DFT results

CuScS$_{2}$ (copper scandium sulfide) (#1) by r²SCAN => net magnetic moment μ 0.00 μ_B/atom
PdSn2 (Cmce) by r²SCAN => net magnetic moment μ 0.00 μ_B/atom
BaF$_{2}$ (barium fluoride) (#136) by HSE => net magnetic moment μ 0.00 μ_B/atom
ZrOS (P213) by r²SCAN => net magnetic moment μ 0.00 μ_B/atom
Sr$_{2}$NiFeO$_{6}$ (strontium nickel iron oxide) (#139) by r²SCAN => net magnetic moment μ 0.43 μ_B/atom [expt.: SrFe0.5Ni0.5O3 (alloy, Pm-3m): saturation moment per atom = 0.36 μB (5 K, SQUID magnetometry)]
CaCO3 (P21/c) by r²SCAN => net magnetic moment μ 0.00 μ_B/atom
Ca$_{7}$Fe$_{2}$O$_{10}$ (calcium iron oxide) (#164) by r2SCAN+U => net magnetic moment μ 0.00 μ_B/atom
Lu-Mn-Al compound LuMn$_{4}$Al$_{8}$ (#139) by r²SCAN => net magnetic moment μ 0.00 μ_B/atom
La-Au-Cd compound La$_{2}$Au$_{2}$Cd (#127) by r²SCAN => net magnetic moment μ 0.00 μ_B/atom
Co-Rh-Zn-Ga compound Co$_{2}$Rh$_{4}$ZnGa (#166) by GGA-PBE => net magnetic moment μ 0.83 μ_B/atom
NiSeO$_{3}$ (nickel selenite) (#62) by r²SCAN => net magnetic moment μ 0.00 μ_B/atom
Na2LaFeO6 (P21/m) by r2SCAN+U (remark: the magnetic order is undecided) => net magnetic moment μ 0.50 μ_B/atom